Within r2SCAN meta-GGA, the (010) surface of MgCdSe2 [Cm] (6.4 Å film) is found to have an electron affinity of 3.58 eV. Within r²SCAN+rVV10, hexagonal Ge2 Ni1 Ta3 Zr3 [P-62m, No. 189] (remark: doubtful: it includes the strain energy of another functional's geometry) is found to have a formation energy of -0.36 eV/atom. cubic Au1 Sc1(110) [Pm-3m, No. 221] (9.5 Å thick layer) was studied in HSEsol, where its work function equals 3.87 eV. Within HSE06 hybrid DFT, tetragonal Hf1 N4 Nb1 Zr2(110) [P4/mmm, No. 123] (6.7 Å thick layer) is found to have a calculated band gap of 0.00 eV. A (110) film of Fe4Ge (about 9 Å thick) was studied in HSE06 hybrid DFT, where its calculated band gap equals 0.00 eV. Within HSE03, trigonal N3 Ta2 W1 [P3, No. 143] is found to have a density of states within about 0.4 eV of the Fermi level of 0.325 states/eV per atom. Within rev-vdW-DF2, PbCN2 [Pnma] is found to have a volume of 15.8 Å³/atom. Experimentally, PbCN2 (Pna21) has a volume of 15.75 Å³/atom (diffraction). The neutral Ag vacancy (site 2 of 2) in orthorhombic Ag2 Pd1 [Pnma, No. 62] (36-atom simulation cell, Pd-rich chemical potentials) was studied in DFT (PBEsol), where its formation energy equals 1.06 eV. Within r2SCAN meta-GGA, the neutral Se vacancy (site 1 of 2) in tetragonal Cu2 O2 Sc1 Se2 Y1 [P4mm, No. 99] (supercell size: 32 atoms) is found to have a mean outward shift of the defect site's first shell of neighbours of -0.305 Å and a largest shift of a host atom of 0.313 Å. Within SG4, monoclinic Cd1 Cu4 Hg1 O8 Si2 [Pm, No. 6] is found to have a volume of 11.8 Å³/atom. Within MACE-MPA-0 (machine-learned potential), monoclinic Ag1 Co1 Cu1 [C2/m, No. 12] is found to have a volume of 13.8 Å³/atom. Within DFT-LDA, monoclinic H1 O1 S1 Y1(010) [P2<sub>1</sub>/m, No. 11] (5.8 Å thick layer) (remark: doubtful: it includes the strain energy of another functional's geometry) is found to have a surface energy of 1.02 J/m2.